First-principles data

* GaAl2InAs3Sb (space group Cm), (010) surface, 10.4 Å slab: PBE0@PBE EA 3.68 eV
* MoO2 (space group Fd-3m), (001) surface, 6.1 Å film: r2SCAN+rVV10 work function φ 5.10 eV; vs experiment: MoO2 (P21/c): work function = 5.9 eV (photoemission spectroscopy)
* ordered Sn0.5Ge0.25Si0.25 (space group R3m), neutral germanium vacancy defect (Vac_Ge), supercell of 28 atoms: GGA-PBE N(E) within ~0.4 eV of EF 0.279 states/eV per atom
* rutile GeO2 (space group P42/mnm): PET-MAD-S 1.6 (machine-learned potential) volume per atom 9.3 Å3/atom; vs experiment: volume = 9.26 Å³/atom (diffraction)
* TaPt6GeSi (space group P-6): PET-OMAD-S (machine-learned potential) second-order elastic constant C44 74.02 GPa, maximum phonon frequency at Γ (simulation cell) 330.4 1/cm
* 2H-tungsten disulphide (space group P6_3/mmc), two-dimensional structure, 4-layer: r2SCAN+rVV10 EA 4.12 eV; vs experiment: WS2 (R3m): electron affinity = 3.62 eV (film, 1 layer, inverse photoemission with UPS)
* Ga2BSb3 (space group Cc): DFT-LDA calculated energy band gap 0.37 eV
* Hg4RbAs3 (space group P4/mmm): GGA-PBE N(E) within ~0.4 eV of EF 0.381 states/eV per atom